Formula  Space group  Theory  Remark  Average volume per atom [Å³ per atom]  experimental value
Ba<sub>2</sub>SrGe<sub>6</sub>  Immm  PET-OMat-S (machine-learned potential)  -  31  -
BaCoGa<sub>2</sub>  P2<sub>1</sub>/m  PET-OMat-S (machine-learned potential)  -  22  -
SrNiSi<sub>2</sub>  R-3m  r²SCAN+rVV10  -  19  -
NbW<sub>2</sub>Mo  Immm  DFT (r2SCAN)  -  16  -
Ta5Pt  C2/m  EAM (force field)  -  18  -
TiNb<sub>2</sub>Mo<sub>4</sub>Al  R-3m  DFT (r2SCAN)  -  16  -
Y2SSeH2  P-3m1  r²SCAN+rVV10  -  16  -
La4Co2PdAuC2  I4/mmm  PET-OMat-S (machine-learned potential)  -  21  -
In4GaAs2Sb3  I-4m2  DFT (r2SCAN)  -  31  -
Ba<sub>8</sub>Zn<sub>4</sub>N<sub>4</sub>SbAs<sub>2</sub>P  Cm  hybrid DFT (HSE06)  -  27  -
Np<sub>2</sub>NSb  R-3m  MACE-MPA-0 (machine-learned potential)  -  20  -
LiCaAs  P4/nmm  DFT (r2SCAN)  -  21  -
Na3GaH6  Fm-3m  hybrid DFT (HSE06)  -  12  -
LaLuO<sub>2</sub>Te  I4mm  DFT (PBEsol)  -  20  -
LaCdInGaAl<sub>4</sub>  P4mm  DFT (r2SCAN)  -  22  -
Au<sub>3</sub>Cu<sub>2</sub>  P-3m1  DFT (PBEsol)  -  16  -
SrZnF<sub>4</sub>  I4<sub>1</sub>/a  DFT (PBEsol)  -  14  volume = 14.42 Å³/atom (diffraction)
CdTiAlGa  Pmm2  DFT (r2SCAN)  -  17  -
SrRhCoSn<sub>2</sub>  P4/nmm  PET-OMat-S (machine-learned potential)  -  22  -
Sn<sub>4</sub>Ge<sub>4</sub>Se<sub>5</sub>Te<sub>3</sub>  Pm  r²SCAN+rVV10  -  27  -
Ca<sub>4</sub>Zn<sub>2</sub>Cd<sub>2</sub>AsP<sub>3</sub>  Pm  DFT (r2SCAN)  -  23  -
Ba<sub>3</sub>Cu<sub>6</sub>SiGe<sub>2</sub>  C2/m  SevenNet-l3i5 (machine-learned potential)  -  22  -
OsK2RbO4  No. 119  DFT (PBEsol)  -  18  -
La<sub>4</sub>FeCuCo<sub>2</sub>Ge<sub>8</sub>  Cm  MACE-MPA-0 (machine-learned potential)  -  20  -
PtPdSi<sub>2</sub>  Pmc2<sub>1</sub>  DFT (r2SCAN)  -  15  -
Fe5Co2Ni5  C2/m  MEAM (force field)  -  11  -
LiSr4Nb3O12  Im-3m  mBEEF  -  13  -
Ba3SrS2H4  Cm  DFT (r2SCAN)  -  25  -
Mn<sub>5</sub>Fe<sub>2</sub>Ni<sub>3</sub>  P4/mmm  DFT (r2SCAN)  doubtful: it relaxed to a cell whose proportions differ from the given one's by over 8%  13  -
Ta<sub>4</sub>NbV<sub>2</sub>  P2<sub>1</sub>/m  PET-OMat-S (machine-learned potential)  -  17  -
CoPd<sub>6</sub>Sb  P4/mmm  PET-OMat-S (machine-learned potential)  -  16  -
AuGa  Pnma  DFT (r2SCAN)  -  18  volume = 17.14 Å³/atom (diffraction)